DFT results

NaAcPo2 [No. 166]
functional: GGA-PBEsol
volume per atom: 37.8 Å^3/atom

Ta4InPbC2 [Amm2]
functional: r²SCAN
volume per atom: 15.9 Å^3/atom

ordered K0.5Na0.5CuTe [No. 164]
functional: GGA-PBEsol
volume per atom: 25.5 Å^3/atom

Au3Ag6In2 [No. 12]
functional: r²SCAN
volume per atom: 18.1 Å^3/atom

V5S4 [I4/m]
functional: GGA-PBEsol
volume per atom: 13.6 Å^3/atom
experimental value: volume 14.47 Å³/atom (diffraction)

Sb2TeSeBr2 [Pm]
functional: MACE-MPA-0+D3(BJ) (machine-learned potential)
volume per atom: 32.4 Å^3/atom

Zr2Ni3CuGa2 [No. 156]
functional: r²SCAN
volume per atom: 14.6 Å^3/atom

FePd3Au [No. 15]
functional: r²SCAN
volume per atom: 15.0 Å^3/atom

TiPt4 [No. 74]
functional: GGA-PBEsol
volume per atom: 15.2 Å^3/atom

LiBaInCl6 [No. 149]
functional: GGA-PBEsol
volume per atom: 27.3 Å^3/atom

CsPo [No. 194]
functional: PBEsol+D3
volume per atom: 52.4 Å^3/atom

Nb2CrRu [No. 123]
functional: GGA-PBEsol
volume per atom: 14.9 Å^3/atom

Zr4Ti4CuAg3 [I4mm]
functional: PET-OMat-S (machine-learned potential)
volume per atom: 18.9 Å^3/atom

LaRhPdSi2 [No. 119]
functional: SevenNet-l3i5 (machine-learned potential)
volume per atom: 18.1 Å^3/atom

Ba2SnTe3 [No. 164]
functional: HSE
volume per atom: 39.9 Å^3/atom

ordered ZnTe0.75Se0.25 [No. 166]
functional: rVV10
volume per atom: 27.7 Å^3/atom